trigonal SrAl2Si2 in P-3m1 was studied in r²SCAN (remark: may be too low, without LO-TO splitting), where its ω_max equals 388 1/cm.
Within r²SCAN, orthorhombic RbNd2CuS4 in Cmcm is found to have an ω_max of 328 1/cm, a highest LO phonon frequency at Γ of 327 1/cm, an average phonon frequency of 163 1/cm, a θ_D (from mean phonon frequency) of 312 K, a maximum phonon gap width Δω_max of 29 1/cm and a zero-point energy (ZPE) of 30.3 meV per atom.
triclinic BaZn2(BO3)2 in P-1 was studied in r²SCAN, where its ω_max equals 1412 1/cm, its highest LO phonon frequency at Γ equals 1412 1/cm, its average phonon frequency equals 465 1/cm, its θ_D (from mean phonon frequency) equals 891 K, its maximum phonon gap width Δω_max equals 223 1/cm and its zero-point energy (ZPE) equals 86.4 meV per atom.
monoclinic NaGeSbO5 in C2/c was studied in r²SCAN, where its ω_max equals 896 1/cm, its highest LO phonon frequency at Γ equals 889 1/cm, its average phonon frequency equals 387 1/cm, its θ_D (from mean phonon frequency) equals 742 K, its maximum phonon gap width Δω_max equals 127 1/cm and its zero-point energy (ZPE) equals 71.9 meV per atom.
CrSiTe3 in R-3 was studied in r²SCAN+rVV10, where its ω_max equals 516 1/cm, its average phonon frequency equals 172 1/cm, its θ_D (from mean phonon frequency) equals 330 K, its maximum phonon gap width Δω_max equals 145 1/cm, its zero-point energy (ZPE) equals 31.9 meV per atom and its specific heat at constant volume at 298 K equals 0.250 J g⁻¹ K⁻¹. In the lab, CrSiTe3 (R-3) shows a Debye temperature of 254 K (trigonal layered van der Waals, calorimetric, low-temperature heat capacity).
rhombohedral CoIrF6 in R-3 was studied in r²SCAN+U, where its ω_max equals 638 1/cm, its highest LO phonon frequency at Γ equals 633 1/cm, its average phonon frequency equals 299 1/cm, its θ_D (from mean phonon frequency) equals 574 K, its maximum phonon gap width Δω_max equals 111 1/cm and its zero-point energy (ZPE) equals 55.6 meV per atom.
tetragonal Ti2FePtSb2 in I-42d was studied in r²SCAN, where its ω_max equals 327 1/cm, its highest LO phonon frequency at Γ equals 326 1/cm, its average phonon frequency equals 192 1/cm, its θ_D (from mean phonon frequency) equals 368 K, its maximum phonon gap width Δω_max equals 8 1/cm and its zero-point energy (ZPE) equals 35.7 meV per atom.
MnAlF5 in C2/c was studied in r²SCAN+U, where its ω_max equals 786 1/cm, its highest LO phonon frequency at Γ equals 786 1/cm, its average phonon frequency equals 319 1/cm, its θ_D (from mean phonon frequency) equals 612 K, its maximum phonon gap width Δω_max equals 0 1/cm and its zero-point energy (ZPE) equals 59.3 meV per atom.
Ca2VN3 in C2/c was studied in r²SCAN, where its ω_max equals 965 1/cm, its highest LO phonon frequency at Γ equals 965 1/cm, its average phonon frequency equals 370 1/cm, its θ_D (from mean phonon frequency) equals 710 K, its maximum phonon gap width Δω_max equals 92 1/cm and its zero-point energy (ZPE) equals 68.8 meV per atom.
Within r²SCAN+U, trigonal Ca2VO3 in P-3m1 is found to have an ω_max of 579 1/cm, an average phonon frequency of 318 1/cm, a θ_D (from mean phonon frequency) of 610 K, a maximum phonon gap width Δω_max of 0 1/cm, a zero-point energy (ZPE) of 59.2 meV per atom and a specific heat at constant volume at 298 K of 0.681 J g⁻¹ K⁻¹.
Within r²SCAN+U, double perovskite Ca2FeTaO6 is found to have an ω_max of 813 1/cm, an average phonon frequency of 337 1/cm, a θ_D (from mean phonon frequency) of 647 K, a maximum phonon gap width Δω_max of 111 1/cm, a zero-point energy (ZPE) of 62.7 meV per atom and a specific heat at constant volume at 298 K of 0.476 J g⁻¹ K⁻¹.
rhombohedral As2Te2Se in R-3m was studied in r²SCAN+rVV10, where its ω_max equals 224 1/cm, its average phonon frequency equals 106 1/cm, its θ_D (from mean phonon frequency) equals 204 K, its maximum phonon gap width Δω_max equals 0 1/cm, its zero-point energy (ZPE) equals 19.8 meV per atom and its specific heat at constant volume at 298 K equals 0.251 J g⁻¹ K⁻¹.
Within r²SCAN+rVV10, PbBrCl in Pnma is found to have an ω_max of 210 1/cm, a highest LO phonon frequency at Γ of 210 1/cm, an average phonon frequency of 100 1/cm, a θ_D (from mean phonon frequency) of 193 K, a maximum phonon gap width Δω_max of 0 1/cm and a zero-point energy (ZPE) of 18.7 meV per atom.
Within r²SCAN, monoclinic HfZrTiPd4As4 in Pm (remark: may be too low, without LO-TO splitting) is found to have an ω_max of 282 1/cm.
CoAsS in Pca21 was studied in r²SCAN, where its ω_max equals 410 1/cm, its average phonon frequency equals 268 1/cm, its θ_D (from mean phonon frequency) equals 515 K, its maximum phonon gap width Δω_max equals 0 1/cm, its zero-point energy (ZPE) equals 49.9 meV per atom and its specific heat at constant volume at 298 K equals 0.389 J g⁻¹ K⁻¹.
Within r²SCAN, Pt3In2 in P63/mmc is found to have an ω_max of 218 1/cm, an average phonon frequency of 116 1/cm, a θ_D (from mean phonon frequency) of 223 K, a maximum phonon gap width Δω_max of 25 1/cm, a zero-point energy (ZPE) of 21.6 meV per atom and a specific heat at constant volume at 298 K of 0.149 J g⁻¹ K⁻¹. In experiments on Pt3In2 (P63/mmc), the Debye temperature is 254 K (hexagonal Pt3Tl2 type, ceramic, calorimetric, low-temperature heat capacity).